Crystal	Space group	Method	Result	experimental value
Co3Pt4Cu	I4/mmm	r2SCAN	calculated band gap 0.00 eV	-
Fe2(SO4)3	R-3	r2SCAN	volume per atom 12.9 Å^3/atom	volume 12.75 Å³/atom (diffraction)
TlAg$_2$PS$_4$	I$\bar{4}$2m, No. 121	r²SCAN+rVV10	net spin moment 0.00 Bohr magnetons per atom	-
orthorhombic NaBF$_4$	-	r2SCAN	mass density 2.62 g cm⁻³; energy relative to competing phases -196 meV per atom; crystal binding energy relative to isolated atoms 4.98 eV atom⁻¹	density 2.47 g/cm³ (293.15 K)
Tl$_3$As$_2$Cl$_9$	P$\bar{3}$m1, No. 164	r²SCAN+rVV10	enthalpy of formation -1.05 eV atom⁻¹	-
HgF$_4$	P2$_1$/c, No. 14	optB86b-vdW	enthalpy of formation -1.01 eV atom⁻¹	-
Gd$_2$HgO$_4$	P$\bar{3}$m1, No. 164	r2SCAN	net spin moment 0.00 Bohr magnetons per atom	-
B$_4$H$_4$S$_6$	P$\bar{1}$, No. 2	r²SCAN+D4	calculated band gap 3.16 eV	-